Task: estimate the rVV10 result for CuAu-ordered InGaP2 in P-4m2 (+1% uniaxial strain along [001]).
Answer: atomic volume 23.9 Å^3/atom

Task: estimate the PET-OMat-S (machine-learned potential) result for Si in Ia-3.
Answer: atomic volume 18.4 Å^3/atom
As measured, it has a volume of 18.26 Å³/atom (diffraction).

Task: estimate the GGA-PBEsol result for ZnHg3La4 in P4/mmm, no. 123 (pressure: 8 GPa).
Answer: atomic volume 24.5 Å^3/atom

Task: estimate the PET-OMAD-S (machine-learned potential) result for GaVO4 (gallium vanadate) in F-43m, no. 216.
Answer: atomic volume 22.3 Å^3/atom

Q: What does PET-OMAD-S (machine-learned potential) give for scheelite-type yttrium orthovanadate in I4_1/a, no. 88?
A: The atomic volume is 11.6 Å^3/atom.
In the lab, YVO4 (I41/amd) shows a volume of 13.28 Å³/atom (diffraction).

Q: What does rev-vdW-DF2 give for Cs3AuCl2 in I4/mmm?
A: The atomic volume is 44.5 Å^3/atom.

Task: estimate the GGA-PBEsol result for LiCaRuGa3 in R3m (+1.5% biaxial strain in the (0001) plane).
Answer: atomic volume 17.6 Å^3/atom

Q: What does r²SCAN give for Lu2O3 (lutetium(III) oxide) in P-3m1, no. 164 (pressure: 8 GPa)?
A: The atomic volume is 12.1 Å^3/atom.
Experimentally, Lu2O3 (I213) at ambient pressure has a volume of 14.02 Å³/atom (diffraction).

Q: What does LDA give for RhAuSe2 in R-3m, no. 166?
A: The atomic volume is 21.4 Å^3/atom.

Q: What does GGA-PBEsol give for AsGaO2S in P4mm, no. 99?
A: The atomic volume is 14.1 Å^3/atom.

Q: What does vdW-DF3-opt1 give for TiSn4S4Se6 in P3m1, no. 156 ((0001) in-plane biaxial strain of +1.5%)?
A: The atomic volume is 24.1 Å^3/atom.

Q: What does LDA give for Mo3Nb2HfN6 in P312, no. 149?
A: The atomic volume is 10.2 Å^3/atom.

Task: estimate the LDA result for MgAgZn2 in I4/mmm.
Answer: atomic volume 15.0 Å^3/atom

Task: estimate the MS1 result for hexagonal titanium diboride.
Answer: atomic volume 8.5 Å^3/atom
In the lab, it shows a volume of 8.55 Å³/atom (diffraction).

Q: What does MS-B86bl give for InY3O in Pm-3m, no. 221?
A: The atomic volume is 22.0 Å^3/atom.

Q: What does r²SCAN give for SnCoLa3 in Pm-3m, no. 221 ((111) in-plane biaxial strain of +1.6%)?
A: The atomic volume is 30.2 Å^3/atom.

Q: What does r²SCAN give for ZnYAlCa in P4mm, no. 99?
A: The atomic volume is 24.1 Å^3/atom.

Q: What does PET-OMAD-S (machine-learned potential) give for MgCd2STe2 in Cm, no. 8?
A: The atomic volume is 30.3 Å^3/atom.

Q: What does r2SCAN+rVV10 give for Mn2TaS6 in C2/m, no. 12?
A: The atomic volume is 18.6 Å^3/atom.

Task: estimate the HSE result for Ag2Cs3I in P4/mmm, no. 123.
Answer: atomic volume 48.9 Å^3/atom

Q: What does PET-MAD-S 1.6 (machine-learned potential) give for Hg3CdSe4 in P-43m, no. 215?
A: The atomic volume is 29.6 Å^3/atom.

Task: estimate the r2SCAN+rVV10 result for Ti4Ni4In2SbP in I-4.
Answer: atomic volume 16.1 Å^3/atom

Task: estimate the PET-MAD-S 1.6 (machine-learned potential) result for V3Te4 in P6_3/m, no. 176.
Answer: atomic volume 23.3 Å^3/atom
When V3Te4 (C2/m) is measured, the volume is 22.29 Å³/atom (diffraction).

Task: estimate the SCAN+rVV10 result for PtPdNb in I4mm, no. 107.
Answer: atomic volume 15.7 Å^3/atom

Q: What does HSEsol give for hexagonal iron germanide?
A: The atomic volume is 14.9 Å^3/atom.
In experiments on FeGe (P213), the volume is 12.89 Å³/atom (diffraction).

Q: What does HSE give for VLa2CdO6 in R-3, no. 148?
A: The atomic volume is 13.1 Å^3/atom.

Task: estimate the PET-OMat-S (machine-learned potential) result for Cu2AgIr in P4/mmm, no. 123.
Answer: atomic volume 14.0 Å^3/atom

Task: estimate the HSE result for NbCrN in P4/nmm (+1% uniaxial strain along [001]).
Answer: atomic volume 10.9 Å^3/atom
Experiment gives unstrained NbCrN (P4/nmm) a volume of 11.36 Å³/atom (diffraction).

Task: estimate the SevenNet-0+D3(BJ) (machine-learned potential) result for LuSF in P4/nmm, no. 129.
Answer: atomic volume 15.0 Å^3/atom
Experiment gives LuSF (R-3m) a volume of 18.72 Å³/atom (diffraction).

Q: What does MACE-MPA-0+D3(BJ) (machine-learned potential) give for Ag2CdSiS4 in Pmn21 (+1.2% biaxial strain in the (010) plane)?
A: The atomic volume is 22.2 Å^3/atom.

Task: estimate the r2SCAN+SOC result for GaAl2Zr6C3 in C2/m, no. 12 ((001) in-plane biaxial strain of -1%).
Answer: atomic volume 16.9 Å^3/atom

Task: estimate the PET-OMAD-S (machine-learned potential) result for Ni4TaHfSi4 in Cmmm, no. 65 (pressure: 5 GPa).
Answer: atomic volume 12.6 Å^3/atom